Computed values

monoclinic Pb₄SnSe₄Te in Cm, no. 8, (010) surface, 6.5 Å film by HSE06 hybrid DFT -> computed band gap 0.96 eV; vs experiment: bulk Pb4SnSe4Te (alloy, Fm-3m): band gap 0.14 eV (300 K, handbook value)
monoclinic Pb₆Sn₂Se₇Te in Pm, no. 6 by HSE06 hybrid DFT -> computed widest gap near the Fermi level 0.694 eV, computed gap between filled and empty levels 0.694 eV
tetragonal MoNi₈ in I4/mmm, no. 139 by MACE-MPA-0 (machine-learned potential) -> formation energy -0.04 eV per atom
CaCu3Si2Ge2O12 in C2/m by r2SCAN meta-GGA -> magnetic moment 0.15 μB per atom
hexagonal ScMnPb in P6̄2m, no. 189 by PBEsol+DMFT -> largest lasting moment of a d shell in the paramagnet 3.193 μB, largest instantaneous moment of a d shell 3.414 μB
6H-ZnS, Zn-site Mn (site 3 of 3), 1 in 18 by r2SCAN meta-GGA -> lattice constant a 3.817 Å, lattice constant c 18.73 Å, mean distance from the doped site to its 4 nearest neighbours 2.395 Å, change in volume per atom 0.631 %
tetragonal Sc₂Pd₂Ag in P4/mbm, no. 127, (100) surface, 11.0 Å film by DFT (PBEsol) -> work function 3.66 eV
hexagonal TaN in P6̄2m, no. 189, Ta-site Zn (6-fold site), 1 in 18 by r2SCAN meta-GGA -> density of states within about 0.4 eV of the Fermi level 0.152 states/eV per atom
rhombohedral HfV₃C₄ in R3̄m, no. 166, (112̄0) surface, 7.5 Å film by BLYP -> work function 3.27 eV
ordered GeSe₀.₅Te₀.₅, Se-site Br in a sheet, under +0.75% of biaxial strain in its plane, 11.1% Br by DFT-LDA -> computed widest gap near the Fermi level 0.690 eV, computed gap between filled and empty levels 0.000 eV
monoclinic Ni₃Ag₆InSb in Cm, no. 8 by DFT (PBEsol) -> formation energy 0.10 eV per atom
orthorhombic V₁₁Pt in Immm, no. 71, (001) surface, 6.2 Å film by DFT (PBEsol) -> work function 4.80 eV
BaSrCu2S2F2 in P4mm, neutral S vacancy (site 2 of 2), 32-atom cell, from the pure elements by HSE06 hybrid DFT (remark: doubtful: it includes the strain energy of another functional's geometry) -> formation energy 3.39 eV
orthorhombic MoCoGe₄ in Pmc2₁, no. 26, neutral Mo self-interstitial, 24-atom cell by r2SCAN meta-GGA -> largest shift of a host atom 1.371 Å
La2ScInO6 in P21/c by DFT (PBEsol) (remark: without LO-TO splitting) -> highest zone-center phonon 628 cm⁻¹
CdO, slab cut parallel to the (101̄0) plane, about 13 Å thick, with Te for the outermost O by DFT (PBEsol) (remark: doubtful) -> work function 4.24 eV